Within r²SCAN, Ga5AlSb6 (space group P2) is found to have a lattice parameter along the a axis of 6.142 angstrom, a lattice parameter b of 6.145 angstrom and a lattice constant c of 9.710 angstrom.
Sc substituting for Hf in ZrHfO4 (space group P-4m2) (1 in 4) was studied in GGA-PBEsol, where its lattice parameter along the a axis equals 3.590 angstrom, its lattice constant c equals 5.111 angstrom, its average bond length at the dopant site (4 nearest neighbors) equals 2.096 angstrom and its relative change in volume per atom equals 0.324 %.
An O atom occupying a H lattice site in ε-TiH2 (space group I4/mmm) (25% O) was studied in r²SCAN, where its lattice parameter along the a axis equals 3.221 angstrom, its lattice constant c equals 4.592 angstrom, its average bond length at the dopant site (10 nearest neighbors) equals 2.169 angstrom and its relative change in volume per atom equals 11.50 %.
Within r²SCAN, Hf substituting for Nb (site 2 of 4) in Nb2AsP (space group P1) (1 in 12) is found to have a lattice parameter along the a axis of 3.404 angstrom, a lattice parameter b of 6.315 angstrom, a lattice constant c of 6.807 angstrom, an average bond length at the dopant site (6 nearest neighbors) of 2.625 angstrom and a relative change in volume per atom of 1.007 %.
TaWGe2Si2 (space group C2/m) was studied in GGA-PBE, where its lattice parameter along the a axis equals 8.860 angstrom, its lattice parameter b equals 3.320 angstrom, its lattice constant c equals 6.633 angstrom, its density ρ equals 10.39 g/cm³, its avg. NN distance rNN equals 2.705 angstrom and its β (conventional cell) equals 112.0 °.
Within GGA-PBE, Zn substituting for Ga in rhombohedral LaGaO3 (space group R-3c) (1 in 6) is found to have a lattice parameter along the a axis of 5.617 angstrom, a lattice constant c of 13.46 angstrom, an average bond length at the dopant site (6 nearest neighbors) of 2.053 angstrom and a relative change in volume per atom of 0.681 %.
Mg4SiGe (space group P4/mmm) was studied in GGA-PBE, where its lattice parameter along the a axis equals 4.517 angstrom and its lattice constant c equals 6.381 angstrom.
Within r²SCAN, As substituting for Se in rock-salt MgSe (space group Fm-3m) (1 in 16) is found to have a lattice parameter along the a axis of 5.467 angstrom, an average bond length at the dopant site (6 nearest neighbors) of 2.706 angstrom and a relative change in volume per atom of 0.176 %.
Within GGA-PBEsol, rutile MoO2 is found to have a lattice parameter along the a axis of 4.616 angstrom, a lattice constant c of 3.159 angstrom, a density ρ of 6.313 g/cm³, an avg. NN distance rNN of 1.991 angstrom and a closest atom–atom distance of 1.991 angstrom. When it is measured, a = 4.847, c = 2.814 Å (diffraction). When MoO2 (P21/c) is measured, the density is 6470 kg/m³ (298 K).
S substituting for P (site 2 of 3) in Ga6P3AsSb2 (space group Pm) (1 in 6) was studied in GGA-PBEsol, where its lattice parameter along the a axis equals 7.043 angstrom, its lattice parameter b equals 4.061 angstrom, its lattice constant c equals 9.813 angstrom, its average bond length at the dopant site (4 nearest neighbors) equals 2.513 angstrom and its relative change in volume per atom equals 1.037 %.
Within r²SCAN, S substituting for B in hexagonal ReB2 (space group P63/mmc) (1 in 16) is found to have a lattice parameter along the a axis of 2.944 angstrom, a lattice constant c of 7.507 angstrom, an average bond length at the dopant site (3 nearest neighbors) of 2.027 angstrom and a relative change in volume per atom of 3.124 %.
Within PBE+D3(BJ), 4H-SnS2 is found to have a lattice parameter along the a axis of 3.663 angstrom and a lattice constant c of 11.62 angstrom. In the lab, it shows a = 3.65, c = 11.8 Å (berndtite-4H).
A P atom occupying an As lattice site (site 2 of 3) in InAl5As6 (space group P-3m1) (1 in 18) was studied in GGA-PBE, where its lattice parameter along the a axis equals 3.824 angstrom, its lattice constant c equals 18.40 angstrom, its average bond length at the dopant site (6 nearest neighbors) equals 2.586 angstrom and its relative change in volume per atom equals -0.742 %.
Within GGA-PBEsol, a Ga atom occupying a Zn lattice site (site 4 of 5) in Zn5S4Se (space group R3m) (1 in 20) is found to have a lattice parameter along the a axis of 3.834 angstrom, a lattice constant c of 47.31 angstrom, an average bond length at the dopant site (4 nearest neighbors) of 2.461 angstrom and a relative change in volume per atom of 1.163 %.
Within GGA-PBE, GaAl2As3 (space group I-4m2) is found to have a lattice parameter along the a axis of 4.066 angstrom, a lattice constant c of 17.21 angstrom, a density ρ of 4.066 g/cm³, an avg. NN distance rNN of 2.485 angstrom and a closest atom–atom distance of 2.482 angstrom.
Within GGA-PBE, TiNbSi4 (space group F222) is found to have a lattice parameter along the a axis of 4.822 angstrom, a lattice parameter b of 8.337 angstrom, a lattice constant c of 8.631 angstrom, a density ρ of 4.845 g/cm³, an avg. NN distance rNN of 2.551 angstrom and an average distance from Nb to its 10 nearest neighbors of 2.707 angstrom.
ZrNb2TaSi8 (space group C222) was studied in GGA-PBE, where its lattice parameter along the a axis equals 4.882 angstrom, its lattice parameter b equals 8.769 angstrom and its lattice constant c equals 8.502 angstrom.
Within GGA-PBE, a Ca atom occupying a Mg lattice site in Mg8SiGe3 (space group Pm-3m) (1 in 16) is found to have a lattice parameter along the a axis of 6.453 angstrom, an average bond length at the dopant site (4 nearest neighbors) of 2.853 angstrom and a relative change in volume per atom of 2.655 %.
Within GGA-PBE, B1 HfN is found to have a lattice parameter along the a axis of 4.542 angstrom, a density ρ of 13.64 g/cm³, an avg. NN distance rNN of 2.271 angstrom and an average distance from Hf to its 6 nearest neighbors of 2.271 angstrom. Measurements on HfN (Fm-3m) find a = 4.518 Å (fcc) and a density of 13.84 g/cm³ (fcc, theoretical density).
Mg4ZnO5 (space group R-3m) was studied in r²SCAN, where its lattice parameter along the a axis equals 2.979 angstrom and its lattice constant c equals 36.45 angstrom.
NbVO5 (space group Pmn2_1) was studied in GGA-PBE, where its lattice parameter along the a axis equals 3.721 angstrom, its lattice parameter b equals 4.088 angstrom, its lattice constant c equals 12.43 angstrom, its density ρ equals 3.933 g/cm³, its avg. NN distance rNN equals 1.773 angstrom and its closest atom–atom distance equals 1.603 angstrom.
Within GGA-PBE, CaHfO2F2 (space group R3m) is found to have a lattice parameter along the a axis of 3.721 angstrom, a lattice constant c of 18.84 angstrom, a density ρ of 6.361 g/cm³, an avg. NN distance rNN of 2.170 angstrom and a closest atom–atom distance of 1.958 angstrom.
A C atom occupying a P lattice site in InB2P2As (space group I-4m2) (1 in 10) was studied in GGA-PBEsol, where its lattice parameter along the a axis equals 3.432 angstrom, its lattice constant c equals 15.87 angstrom, its average bond length at the dopant site (2 nearest neighbors) equals 1.636 angstrom and its relative change in volume per atom equals -3.470 %.
Within GGA-PBEsol, BaIn2SiGe (space group I4mm) is found to have a lattice parameter along the a axis of 4.594 angstrom and a lattice constant c of 12.00 angstrom.
Within PBE+D3(BJ), an As atom occupying a Se lattice site (site 2 of 3) in TaMoSSe3 (space group P3m1) (under +1% of biaxial strain in the (0001) plane, 16.7% As) is found to have a lattice parameter along the a axis of 3.356 angstrom, a lattice constant c of 12.51 angstrom, an average bond length at the dopant site (3 nearest neighbors) of 2.718 angstrom and a relative change in volume per atom of 0.438 %.
Within r²SCAN, ZrTiN2 (space group P-6m2) is found to have a lattice parameter along the a axis of 3.069 angstrom, a lattice constant c of 5.305 angstrom, a density ρ of 6.412 g/cm³, an avg. NN distance rNN of 2.194 angstrom and a closest atom–atom distance of 2.175 angstrom.
Within rev-vdW-DF2, CoSO (space group P3m1) is found to have a lattice parameter along the a axis of 3.022 angstrom and a lattice constant c of 4.503 angstrom.
A Ni atom occupying an Ag lattice site (site 1 of 2) in LiAg3 (space group I4/mmm) (6.67% Ni) was studied in GGA-PBEsol, where its lattice parameter along the a axis equals 3.939 angstrom, its lattice constant c equals 8.038 angstrom, its average bond length at the dopant site (12 nearest neighbors) equals 2.754 angstrom and its relative change in volume per atom equals -2.428 %.
Ca4SiGe (space group P4/mmm) was studied in GGA-PBEsol, where its lattice parameter along the a axis equals 5.029 angstrom and its lattice constant c equals 7.113 angstrom.
A Sn atom occupying an Al lattice site (6-fold site) in Al4GeO8 (space group C2/m) (1 in 8) was studied in r²SCAN, where its lattice parameter along the a axis equals 12.04 angstrom, its lattice parameter b equals 2.984 angstrom, its lattice constant c equals 9.315 angstrom, its average bond length at the dopant site (6 nearest neighbors) equals 2.163 angstrom and its relative change in volume per atom equals 6.735 %.
BaPtAs (space group P213) was studied in GGA-PBEsol, where its lattice parameter along the a axis equals 6.719 angstrom. Experimentally, it has a = 6.716 Å (SrSi2-type derivative).
A Sn atom occupying a Si lattice site (next to 3 Ni and 6 Pd) in PdNiSi (space group P31m) (1 in 9) was studied in DFT-LDA, where its lattice parameter along the a axis equals 6.094 angstrom, its lattice constant c equals 3.448 angstrom, its average bond length at the dopant site (9 nearest neighbors) equals 2.585 angstrom and its relative change in volume per atom equals 2.748 %.